DFT results

crystal  space group  case  functional  remark  calculated E_g [eV]  expt.
GeSc2Te4  -  sheet  HSE06 hybrid DFT  -  1.31  -
hexagonal-diamond Ge  P63/mmc  at 1.5 GPa  DFT-LDA  -  0.00  -
Al1 As1 B1 Bi1  P3m1, trigonal  same cell size and shape as BAlAsSb  HSE06 hybrid DFT  -  0.00  -
anti-CdI2-type Ti2O  P-3m1  +0.5% biaxial strain in the (0001) plane  r2SCAN+rVV10  -  0.00  -
Ca1 P1 S1 Y1  P4/mmm, tetragonal  same cell size and shape as CaYAsS  DFT (PBEsol)  -  0.00  -
Cu2 S2 Se2 W1  Fmm2, orthorhombic  -  DFT-LDA  -  1.11  -
ordered In1.5Al1.5NSb2  P3m1, trigonal  -  r2SCAN meta-GGA  -  0.00  -
W4Mo3  Fmm2  -1.5% biaxial strain in the (001) plane, other dimensions held  DFT (PBE)  -  0.00  -
Ge2 S5 Si1 Sn1  Cm, monoclinic  -  RPBE  -  0.69  -
hcp Fe  P63/mmc, hexagonal  -  BLYP  doubtful  0.00  Fe (Im-3m): band gap = 0 eV (a metal, no gap)
Cd3 S2 Te1  P3m1, trigonal  -3% (0001) biaxial strain, out-of-plane dimension fixed  HSE06 hybrid DFT  -  0.52  -
Hf1 O4 Si1  Cmmm, orthorhombic  -3% (001) biaxial strain, out-of-plane dimension fixed  PBE0@PBE  -  4.66  unstrained Hf1 O4 Si1 (amorphous): band gap = 6.0 eV